Within DFT-LDA, Sr2HfSnO6 (space group I4/m) is found to have an enthalpy of formation of -3.2 eV per atom.
Within DFT (PBEsol), wurtzite MgS (space group #186) (initial space group Cmc21) is found to have a ρ_calc of 2.078 g/cm^3, a mean nearest-neighbour distance of 2.444 Å, a lattice constant a of 4.026 Å, a unit-cell edge length c of 6.418 Å and a minimum pair distance r_min around Mg sites of 2.444 Å. In experiments on MgS (Fm-3m), the density is 2.68 g/cm³ (pycnometry).
A two-dimensional crystal of NbWS4 (-2% in-plane uniaxial strain perpendicular to the shortest lattice vector) was studied in DFT (PBEsol), where its resulting in-plane strain in the transverse direction equals 0.577 %.
Within rigid-ion Morse (force field), MgZn5O6 (space group #8) is found to have a bulk elastic modulus of 145 GPa.
Within PBE+D3(BJ), WSSe (space group #160) is found to have a C33 of 62.59 GPa, a C44 of 23.98 GPa and a VRH Poisson's ratio of 0.198.
WMo3N4 (space group #187) (ε_[0001] = -4.5%, uniaxial) was studied in DFT (PBEsol), where its cell volume per atom equals 10 Å³ per atom.
GeSi5N8 (space group #6) (-4.5% isotropic strain within the (001) plane) was studied in HSE06@PBE, where its calculated electronic band gap equals 5.5 eV.
Within MACE-MPA-0 (machine-learned potential), In (space group #225) is found to have a cell volume per atom of 27 Å³ per atom. Measurements on In (I4/mmm) find a volume of 25.49 Å³/atom (diffraction).
K2HF (space group #123) (+2% isotropic strain within the (110) plane) was studied in r2SCAN meta-GGA, where its static dielectric constant ε_0 equals 7.
Within DFT (PBEsol), CuGaW2O8 (space group P2) (+3% biaxial strain in the (001) plane) is found to have a calculated electronic band gap of 0.6 eV.
rock-salt GaP (space group Fm-3m) was studied in RPBE, where its bulk elastic modulus equals 86 GPa. Experimentally, GaP (zincblende, F-43m) has a bulk modulus of 87.4 GPa (EXAFS).
ZrAgZnC2 (space group #119) ((001)-plane biaxial strain: -2.4%, cell clamped out of plane) was studied in DFT (PBEsol), where its density of states within about 0.2 eV of the Fermi energy equals 0.413 states/eV per atom, its E(ε) − E(0) equals 17.88 meV/atom and its half-trace of the in-plane stress tensor (compression negative) equals -6.768 GPa.
SiGe (space group #156) was studied in DFT (PBEsol), where its bulk elastic modulus equals 81 GPa.
Mn4CrSbO8 (space group #5) was studied in PBE+U, where its enthalpy of formation equals -2.1 eV per atom.
Within PET-OMat-S+D3(BJ) (machine-learned potential), Mo2S3Te (space group #156) (ε_[0001] = +0.75%, uniaxial) is found to have a minimum optical phonon frequency ω_min at the Γ point (imaginary modes negative) of 29.27 1/cm.
Within r2SCAN meta-GGA, SrAl2ZrO6 (space group #123) is found to have a m_h* (harmonic average over directions) of 0.811 m_0.